DFT results

Q: What does GGA-PBEsol give for a nickel-on-gallium substitution in AgGaGeSe4 [I-4, No. 82] (site fraction 1/5)?
A: The total magnetic moment per cell is 2.901 μ_B and the maximum site-projected spin moment is 1.163 μ_B.

Task: estimate the r²SCAN result for ZnInAsSe [R3m, No. 160].
Answer: computed smallest valence-to-conduction band gap at the same k-point 0.615 eV

Task: estimate the r2SCAN+rVV10 result for WMo3S2Te6 [Cm, No. 8].
Answer: lattice parameter a 28.52 Å, b 3.440 Å and unit-cell parameter c 5.952 Å

Q: What does GGA-PBEsol give for a neutral Ni vacancy in Ca2RhNiGe2 [P-4m2] (24-atom cell)?
A: The average DOS within approximately ±0.4 eV of the Fermi level is 0.701 states/eV per atom.

Q: What does HSEsol give for CdZn2Te3(100) [Cmc2_1, No. 36] (t_film = 6.6 Å)?
A: The electron affinity χ is 3.22 eV.

Q: What does HSEsol give for the (001) surface of RbBeF3 [P212121] (18.8 Å film) (remark: doubtful: it includes the strain energy of another functional's geometry)?
A: The surface energy is 0.15 J/m^2.

Task: estimate the HISS result for Sc3Mo4(101) [I4/mmm, No. 139] (t_film = 9.4 Å).
Answer: computed E_gap 0.00 eV

Q: What does r²SCAN give for elpasolite Rb2NaCrF6?
A: The lattice parameter a is 8.393 Å.
Experimentally, Rb2NaCrF6 (Fm-3m) has a = 8.418 Å (diffraction).

Q: What does TM give for Cd4HgS4Se(100) [Imm2, No. 44] (t_film = 8.3 Å)?
A: The electron affinity χ is 4.36 eV.

Q: What does r2SCAN+rVV10 give for a neutral sulfur antisite on the tin site (next to 3 S) in Sn2SSe [R3m, No. 160] (pure-element reservoirs, 28-atom supercell) (remark: doubtful: it includes the strain energy of another functional's geometry)?
A: The formation enthalpy is 0.88 eV.

Task: estimate the HSE12+SOC result for a two-dimensional (2D) nanosheet of TiSn2Pt2Se10.
Answer: IP 6.27 eV

Task: estimate the N12 result for Cs2IrCl4Br2 [I4/mmm, No. 139].
Answer: total magnetic moment per atom 0.11 μB per atom

Task: estimate the GGA-PBEsol result for NbWMo2 [Immm, No. 71].
Answer: average DOS within approximately ±0.2 eV of the Fermi level 0.451 states/eV per atom and Fermi velocity averaged over the Fermi surface 7.656 10⁵ m/s

Q: What does r²SCAN give for the (001) surface of Ni8Ga2Sb [C2/m] (16.4 Å film)?
A: The surface energy is 2.09 J/m^2.

Task: estimate the GGA-PBEsol result for Ta2NbAg6 [R-3m, No. 166].
Answer: E_form 0.24 eV/atom

Q: What does r²SCAN give for a neutral chlorine antisite on the germanium site in a sheet of Y2GeCl2 (pure-element reservoirs, 45-atom supercell)?
A: The formation enthalpy is -1.10 eV.